PET-OMAD-S (machine-learned potential) run on SnO2 [Imma, #74] finished: atomic volume = 21.7 Å3/atom; vs expt.: SnO2 (P42/mnm): volume 11.92 Å³/atom (diffraction)
CHGNet 0.3.0 (machine-learned potential) run on NiSe [R3m] finished: atomic volume = 16.1 Å3/atom; vs expt.: NiSe (P63/mmc): volume 15.55 Å³/atom (diffraction)
DFT-PBEsol run on Ni3Cu3Sn2 [R3m], at 3 GPa finished: atomic volume = 12.8 Å3/atom
DFT-PBE run on Ta2CN [Imm2, #44] finished: atomic volume = 11.2 Å3/atom
SevenNet-l3i5 (machine-learned potential) run on TaYO4 [P-4m2, #115] finished: atomic volume = 11.6 Å3/atom; vs expt.: TaYO4 (P2/c): volume 12.22 Å³/atom (diffraction)
PET-OMat-S (machine-learned potential) run on NbTiHfN3 [Imm2, #44] finished: atomic volume = 10.9 Å3/atom
DFT-PBEsol run on SnHfTa2S4 [P-6m2, #187] finished: atomic volume = 19.5 Å3/atom
optB88-vdW run on TiGe [P63/mmc, #194] finished: atomic volume = 21.5 Å3/atom
rigid-ion Morse (force field) run on TiSiO4 [Pmn21] finished: atomic volume = 9.4 Å3/atom
PBE+D3(BJ) run on ScPSe2Te2 [P-6m2, #187] finished: atomic volume = 23.7 Å3/atom
SCAN run on Mg2PbSeTe2 [Imm2, #44], +2% uniaxial deformation along [010] finished: atomic volume = 35.2 Å3/atom
MACE-MPA-0 (machine-learned potential) run on WO3 [P-421m], +0.5% uniaxial strain along [110] finished: atomic volume = 14.5 Å3/atom; vs expt.: unstrained WO3 (P21/c): volume 13.24 Å³/atom (diffraction)
DFT (LDA) run on GaInTe2 [R3m, #160] finished: atomic volume = 31.6 Å3/atom
DFT-PBEsol run on chalcopyrite InLiTe2, ε_biax = +3% in the (001) plane finished: atomic volume = 33.6 Å3/atom
rigid-ion Morse (force field) run on Ba2SnTiO6 [Fm-3m] finished: atomic volume = 13.4 Å3/atom
DFT-r2SCAN run on D022 Al3Ta finished: atomic volume = 15.6 Å3/atom; vs expt.: volume 15.75 Å³/atom (293 K, diffraction)
GFN1-xTB (tight binding) run on Ga2InBN4 [P3m1, #156], 12 GPa finished: atomic volume = 11.1 Å3/atom
PBE+U run on PtNiLiO4 [Pmc21, #26] finished: atomic volume = 10.5 Å3/atom
PBE+D3(BJ) run on In2PBr [Pmn21, #31] finished: atomic volume = 29.6 Å3/atom
DFT-PBE run on Ga4PAs3 [R3m, #160], -4.5% uniaxial deformation along [0001] finished: atomic volume = 22.3 Å3/atom
DFT-PBEsol run on rock-salt YAs [Fm-3m, #225] finished: atomic volume = 23.8 Å3/atom; vs expt.: volume 24.21 Å³/atom (diffraction)
DFT-r2SCAN run on ZnIn5 [R32] finished: atomic volume = 24.7 Å3/atom
rev-vdW-DF2 run on Zn2SSe [Amm2, #38] finished: atomic volume = 20.0 Å3/atom
DFT-PBE run on 3C-GaP finished: atomic volume = 20.8 Å3/atom; vs expt.: volume 20.24 Å³/atom (diffraction)